Calculations on Fe4ZnSiO8 [Imm2, no. 44] with r²SCAN+U yield a rigidity modulus of 56 GPa and a tensile modulus of 152 GPa.

With r2SCAN, we obtain for ordered W0.5Mo0.5N2 [P-6m2, no. 187] a rigidity modulus of 230 GPa and a tensile modulus of 569 GPa.

With r2SCAN, we obtain for ordered Zr0.5Ti0.5O2 [Pca2_1, no. 29] a rigidity modulus of 78 GPa and a tensile modulus of 205 GPa. Measurements on Zr0.5Ti0.5O2 (alloy, Pbcn) find a Young's modulus of 161 GPa (impulse excitation on ceramics of several porosities).

Calculations on CrMgCuLiO4 [P2/m, no. 10] with r²SCAN+U yield a rigidity modulus of 83 GPa and a tensile modulus of 210 GPa.

Calculations on CuNi2Fe [P4/mmm, no. 123] with r2SCAN yield a rigidity modulus of 80 GPa and a tensile modulus of 210 GPa.

Calculations on YTa3V2Fe12 [I-4m2] with r2SCAN yield a rigidity modulus of 77 GPa and a tensile modulus of 195 GPa.

Calculations on PtSrF6 [R-3m, no. 166] with r2SCAN yield a rigidity modulus of 25 GPa and a tensile modulus of 66 GPa.

With r²SCAN+rVV10, we obtain for LiAuTe [F-43m] a rigidity modulus of 21 GPa and a tensile modulus of 56 GPa.

With r2SCAN, we obtain for Fe3Sc3Si2B [P-62m, no. 189] a rigidity modulus of 79 GPa and a tensile modulus of 191 GPa.

Calculations on TiC10 [Cmmm, no. 65] with r2SCAN yield a rigidity modulus of 138 GPa and a tensile modulus of 336 GPa.

Calculations on InCuO3 [Pnma, no. 62] with r²SCAN+U yield a rigidity modulus of 83 GPa and a tensile modulus of 218 GPa.

With r2SCAN, we obtain for Cu2Ni2Co [R-3m, no. 166] a rigidity modulus of 81 GPa and a tensile modulus of 215 GPa.